TiCoAg (space group I4mm)
functional: HSE
arithmetic mean of the Voigt and Reuss shear moduli: 64.93 GPa
Young's modulus (Voigt–Reuss–Hill average): 169.6 GPa
elastic stiffness constant C11: 214.4 GPa
elastic stiffness constant C12: 147.5 GPa
elastic stiffness constant C13: 108.3 GPa
elastic stiffness constant C33: 175.6 GPa

hexagonal YPdAs (space group P63mc, hexagonal)
functional: optB88-vdW
electronic DOS in a window of about ±0.2 eV centered on the Fermi energy: 0.137 states/eV per atom

orthorhombic RhPt2Zn (space group Cmmm, orthorhombic), (001) biaxial strain, ε = -1.5%
functional: OFR2
volume per atom: 14.0 Å³ per atom

In4AlGaP2As4 (space group Cm), -1.5% biaxial strain in the (001) plane
functional: r²SCAN
strain energy per atom: 5.316 meV/atom
average of the two in-plane principal stresses (tension taken as positive): -2.263 GPa

monoclinic GdY3O4F4 (space group Cm, monoclinic)
functional: HSE
heat of formation: -4.04 eV per atom

tetragonal Y3Au2Ge (space group P4/mmm, tetragonal)
functional: PET-MAD-S 1.6 (machine-learned potential)
lowest q = 0 optical phonon frequency ν_opt (minus sign if imaginary): 42.89 1/cm

tetragonal In5As4Sb (space group I-4m2, tetragonal)
functional: PET-OMat-S (machine-learned potential)
remark: without LO-TO splitting
highest optical phonon frequency at Γ: 206 1/cm

WAlO4 (space group Cmmm)
functional: vdW-DF3-opt2
remark: doubtful
electronic DOS in a window of about ±0.4 eV centered on the Fermi energy: 0.183 states/eV per atom

trigonal InGaBP3 (space group P3m1, trigonal), (0001) biaxial strain, ε = -1%
functional: GGA-PBEsol
volume per atom: 18.5 Å³ per atom

hexagonal RbLaO2 (space group P63/mmc, hexagonal), at the lattice parameters of KLaO2
functional: r2SCANh
computed band gap: 4.77 eV

orthorhombic MgPb2SSe2 (space group Cmc21, orthorhombic)
functional: SCAN
remark: doubtful: it includes the strain energy of another functional's geometry
heat of formation: -0.87 eV per atom

Mg3HgS4 (space group P-43m), at 2 GPa
functional: GW (G₀W₀@PBE)
computed minimum direct band gap: 3.331 eV

hexagonal ZrCuSi (space group P-6m2, hexagonal)
functional: GGA-PBEsol
volume per atom: 15.5 Å³ per atom

monoclinic Mo4Se7S (space group Cm, monoclinic), at the lattice parameters of Zr4Se7S
functional: r2SCAN+rVV10
net magnetization: 0.06 μB/atom

cubic CsInH4 (space group F-43m, cubic)
functional: PET-OMAD-S (machine-learned potential)
K0: 3 GPa

tetragonal Ag2GaBO4 (space group I-4, tetragonal)
functional: PBEsol+D3(BJ)
remark: doubtful: it includes the strain energy of another functional's geometry
heat of formation: -1.29 eV per atom

tetragonal WIr2Cu (space group I4/mmm, tetragonal)
functional: r²SCAN
remark: without LO-TO splitting
highest optical phonon frequency at Γ: 215 1/cm

trigonal LaTiPt2Ge2 (space group P-3m1, trigonal), at the lattice parameters of LaScPt2Ge2
functional: HSE
computed band gap: 0.00 eV

triclinic Au2Tl2I3Br5 (space group P1, triclinic)
functional: r2SCAN+rVV10
heat of formation: -0.62 eV per atom

triclinic Y4AlGa3O12 (space group P-1, triclinic)
functional: r²SCAN
frequency of the highest optical mode at Γ in the computed cell: 692.2 1/cm
E_mix (ref. YGaO3 and YAlO3, both Pnma): 3.998 meV/atom

monoclinic Sr6S5Se (space group C2/m, monoclinic), (001) biaxial strain, ε = +1.5%
functional: DSH
computed minimum direct band gap: 4.686 eV

SiC (space group P42/mnm)
functional: GGA-PBEsol
remark: without LO-TO splitting
highest optical phonon frequency at Γ: 901 1/cm
measured: SiC (3C (zinc blende), F-43m): highest zone-centre phonon = 797.5 cm⁻¹ (292 K, FTIR reflectance)

CaPb2SnTe4 (space group P4/mmm), on the lattice of SrPb2SnTe4
functional: GGA-PBEsol
remark: without LO-TO splitting
highest optical phonon frequency at Γ: 139 1/cm

rhombohedral MgNbI4 (space group R-3m, rhombohedral), at the lattice parameters of MgVI4
functional: r2SCAN+D3(BJ)
lowest q = 0 optical phonon frequency ν_opt (minus sign if imaginary): 18.66 1/cm